First-principles data

[PBEsol] PdPt3Ge2Si2 [Pm]: average volume per atom = 15 Å³/atom
[PBE+D3(BJ)] LaSnPb2 [P4/mmm]: average volume per atom = 28 Å³/atom
[MACE-MPA-0 (machine-learned potential)] FeTaO4 [P21/c] (remark: not the ground state): average volume per atom = 12 Å³/atom
[MACE-MPA-0 (machine-learned potential)] Y3SbP2 [Immm]: average volume per atom = 25 Å³/atom
[PBE] Y2Sc2InN5 [I4/mmm]: average volume per atom = 13 Å³/atom
[PET-OMAD-S (machine-learned potential)] Si3CGe2 [I-4m2]: average volume per atom = 17 Å³/atom
[PET-OMAD-S (machine-learned potential)] Hg2SSe [P3m1]: average volume per atom = 27 Å³/atom
[optB88-vdW] Y4SbAsS3 [P-6m2]: average volume per atom = 26 Å³/atom
[PBE] alpha′-Ag3In [Pm-3m]: average volume per atom = 19 Å³/atom [experiment: volume = 17.79 Å³/atom (diffraction)]
[r²SCAN] FeB-type TiSi [Pnma]: average volume per atom = 15 Å³/atom
[MACE-MPA-0 (machine-learned potential)] NdRh2Si2 [I4/mmm]: average volume per atom = 17 Å³/atom [experiment: volume = 16.74 Å³/atom (diffraction)]
[r²SCAN] MgCdTe2 [R3m]: average volume per atom = 34 Å³/atom
[PBEsol] Ga4SbAs3 [P-43m]: average volume per atom = 24 Å³/atom
[PBEsol] vacancy-ordered double perovskite Rb2SnCl6 [Fm-3m]: average volume per atom = 29 Å³/atom [experiment: volume = 28.94 Å³/atom (diffraction)]
[MACE-MPA-0 (machine-learned potential)] Th2S3-type Ti2O3 [Pnma]: average volume per atom = 9 Å³/atom [experiment: Ti2O3 (R-3c): volume = 10.44 Å³/atom (diffraction)]
[PET-OMat-S+D3(BJ) (machine-learned potential)] In2Ga2SSe3 [P3m1]: average volume per atom = 26 Å³/atom
[PBEsol] Sc3Al2N5 [Immm]: average volume per atom = 10 Å³/atom
[PET-OMat-S (machine-learned potential)] Y3Sc3FeSbP [Pm]: average volume per atom = 23 Å³/atom
[PET-OMat-S (machine-learned potential)] CuPt-type Ga2AsSb: average volume per atom = 27 Å³/atom
[PBEsol] HfTi2N3 [Immm]: average volume per atom = 10 Å³/atom
[r²SCAN] Si3GeN4O2 [P1]: average volume per atom = 12 Å³/atom
[SevenNet-l3i5+D3(BJ) (machine-learned potential)] Bi2Sb2Se3S3 [Cm]: average volume per atom = 26 Å³/atom
[PBE] zinc-blende InP [F-43m]: average volume per atom = 26 Å³/atom [experiment: volume = 25.03 Å³/atom (diffraction)]
[PBEsol] Ag2GeS3 [Cmc21]: average volume per atom = 22 Å³/atom [experiment: volume = 22.06 Å³/atom (diffraction)]
[MACE-MPA-0+D3(BJ) (machine-learned potential)] HfGeSnSiO8 [I-4m2]: average volume per atom = 11 Å³/atom
[MACE-MPA-0 (machine-learned potential)] Hf2ZrGeSi2N8 [C2]: average volume per atom = 12 Å³/atom
[LDA] CaSn [Cmcm]: average volume per atom = 28 Å³/atom
[PBE] Ru2TaNbO8 [Immm]: average volume per atom = 11 Å³/atom
[MACE-MPA-0 (machine-learned potential)] Zr2O2STe [P21]: average volume per atom = 17 Å³/atom
[MACE-MPA-0 (machine-learned potential)] SnSiO4 [P-421m]: average volume per atom = 10 Å³/atom
[LDA] Ta4NbVN6 [P3]: average volume per atom = 11 Å³/atom
[GFN1-xTB (tight binding)] SnSi3 [I-42d]: average volume per atom = 18 Å³/atom